Simulation summary

[PBEsol] In6AlP3Sb4 in Cm, at p = 0.5 GPa: computed band gap = 0.00 eV
[PBE0] Cu3In2GaSe6 in P-4m2, under biaxial strain of -0.5% in the (001) plane: computed band gap = 1.50 eV
[PBE] Rh4Ti3Al in Im-3m: computed band gap = 0.00 eV
[PBE] ScTiN2 in P4/mmm, P4/mmm chemical order, 67% hetero-pairs: computed band gap = 0.00 eV
[PBEsol] CdZnSSe in Pmm2, +3.6% strain applied along the [010] axis: computed band gap = 0.82 eV [measured: Cd0.5Zn0.5S0.5Se0.5 (wurtzite, P63mc): band gap = 2.45 eV (film, 300 K, optical transmission)]
[LDA] In2GaAlAs4 in Pm: computed band gap = 0.00 eV
[HSE06] portlandite (CaH2O2), under biaxial strain of +1.5% in the (0001) plane: computed band gap = 5.81 eV
[AM05+U] CoNi2WO6 in R3: computed band gap = 0.00 eV
[HSE06] CdZn7O8 in Amm2: computed band gap = 2.11 eV
[rev-vdW-DF2] ordered Si3.5Ge1.5C2 in R3m, at p = 6 GPa: computed band gap = 0.00 eV
[PBE+D3(BJ)] AuCuO4 in Amm2: computed band gap = 0.00 eV
[HSE06] AlSb: computed band gap = 1.77 eV [measured: band gap = 1.68 eV (27 K)]
[PBE] Ta2NbVO10 in Pm: computed band gap = 0.88 eV
[GW (G0W0 from PBE)] AgAsO3 in R3m: computed band gap = 2.18 eV
[PBEsol0] La4ZnAs4O in P-43m, under biaxial strain of -3% in the (001) plane: computed band gap = 0.00 eV
[PBEsol] BaPbZr2O6 in Amm2, at 6 GPa: computed band gap = 3.52 eV
[r²SCAN+rVV10] LaYSc2O6 in P-3m1, strained +5.4% in shear between [11-20] and [0001]: computed band gap = 3.68 eV
[GW (G0W0 from PBE)] Y2ScInN4 in P2/m: computed band gap = 1.49 eV
[GW (G0W0 from LDA)] SnBrI in P3m1: computed band gap = 2.80 eV
[HSEsol] Al12As9SbP2 in Pm, under biaxial strain of +2.4% in the (010) plane: computed band gap = 1.71 eV
[PW91] V6PN2 in P312: computed band gap = 0.00 eV
[LDA] BaCuF4 in Cmc21, ε = -3% along [001], all other strain components zero (remark: doubtful): computed band gap = 0.00 eV
[PBEsol] AuGaBr4, two-dimensional crystal: computed band gap = 0.69 eV
[PBEsol+SOC] SnSSe, two-dimensional crystal: computed band gap = 0.82 eV